Simulation summary

MACE-MPA-0+D3(BJ) (machine-learned potential) predicts that normal spinel Ga₂MnO₄ (uniaxial strain ∥ [110]: +3%) has a volume per atom of 11 Å³/atom.

PBEsol gives zinc-blende SiGe (space group F-43m) (+1% biaxial strain in the (001) plane) a volumetric mass density of 3.891 g/cm³, a mean NN distance of 2.408 Å, a minimum distance from Ge to its nearest neighbors of 2.408 Å, a maximum first-shell bond length around germanium of 2.408 Å and a relative change in the (001) interplanar spacing of -0.762 %.

PBE gives tetragonal SrHfO3 (space group I4/mcm) (-0.8% biaxial strain in the (001) plane) a strain energy per atom of 1.744 meV/atom and an average in-plane normal stress (+ tensile, − compressive) of -2.446 GPa.

LDA predicts that V3AgZn8 (space group P4/mmm) has a total magnetic moment per atom of 0.1 μB/atom.

PBE+D3(BJ) predicts that WMoSe2Te2 (space group P3m1) (-0.5% biaxial strain in the (0001) plane) has a relative change in the (0001) interplanar spacing of 0.206 %.

r2SCAN predicts that CaLaAuSi3 (space group Amm2) (-1.5% biaxial strain in the (001) plane) has a cell length a of 4.183 Å, a b of 8.636 Å, a length of lattice vector c of 14.33 Å, a volumetric mass density of 5.905 g/cm³, a mean NN distance of 2.638 Å and a minimum distance from La to its nearest neighbors of 3.143 Å.

PBE gives As₄GaSb₃ (space group #160) (remark: without LO-TO splitting) an ω_max(Γ) of 272 cm⁻¹.

LDA gives MgPb₃S₂Se₂ (space group #8) a volume per atom of 25 Å³/atom.

PBE+D3(BJ) predicts that HfPtS₄ (space group #10) (+0.8% (100) biaxial strain) has a frequency of the lowest Γ-point optical mode (negative values denote imaginary frequencies) of -81.69 cm⁻¹.

PBEsol predicts that As₄B₂Ba₃ (space group #19) (+2% biaxial strain in (010), no Poisson relaxation) has a directional harmonic mean hole mass ⟨1/mh*⟩⁻¹ of 1.792 mₑ and an average in-plane normal stress (+ tensile, − compressive) of 1.159 GPa.

revPBE gives CoNi₂Si₆ (space group #164) (+1.5% biaxial strain in (0001), no Poisson relaxation) a density of states within about 0.2 eV of the Fermi energy of 0.228 states/eV per atom, a strain energy per atom of 6.645 meV/atom and an average in-plane normal stress (+ tensile, − compressive) of 4.939 GPa.

HSE06 predicts that CrKLaO₃ (space group #5) (+1.6% (001) biaxial strain) has a total magnetic moment per atom of 0.0 μB/atom.

rSCAN gives rock-salt CTi (space group #225) a volume per atom of 10 Å³/atom. Measurements on it find a volume of 10.13 Å³/atom (diffraction).

SevenNet-l3i5 (machine-learned potential) predicts that As₂BGa (space group #160) has a volume per atom of 19 Å³/atom.

PBE predicts that Al₆Cu₂Mn₃Ni (space group #10) (at 4.5 gigapascals) has a maximum first-shell bond length around copper of 2.800 Å and a volume strain εV of -3.212 %.

PBE+U predicts that BiCu₂Mn₃O₈ (space group #159) has a formation enthalpy of -1.6 eV atom⁻¹.

r2SCAN gives CoRhRu₂ (space group #25) (remark: not the ground state; doubtful: it includes the strain energy of another functional's geometry) a formation enthalpy of 0.1 eV atom⁻¹.

MACE-MPA-0 (machine-learned potential) gives galena (PbS) (space group #225) a volume per atom of 27 Å³/atom. Measurements on it find a volume of 25.98 Å³/atom (200 K, diffraction).

GFN1-xTB (tight binding) predicts that HfS₈W₃ (space group #187) has a volume per atom of 18 Å³/atom.

PBEsol gives InN₅Sc₂Y₂ (space group #107) (-1% (001) biaxial strain) a strain energy per atom of 2.838 meV/atom and an average in-plane normal stress (+ tensile, − compressive) of -3.447 GPa.

LDA predicts that GeSc2Se2Te2 (space group Imm2) (-1% biaxial strain in the (001) plane) (remark: doubtful) has a maximum first-shell bond length around tellurium of 2.930 Å.

GW (G0W0@PBE) gives Cl₄Hf (space group #13) a theoretical electronic band gap of 6.4 eV.

PBEsol predicts that O₄SiZn₂ phase II (uniaxial strain ∥ [001]: +1.2%) has a volume per atom of 11 Å³/atom. As measured, unstrained O4SiZn2 (R-3) has a volume of 12.46 Å³/atom (diffraction).

PBEsol gives HfO₅W (space group #31) a theoretical minimum direct band gap of 0.941 eV.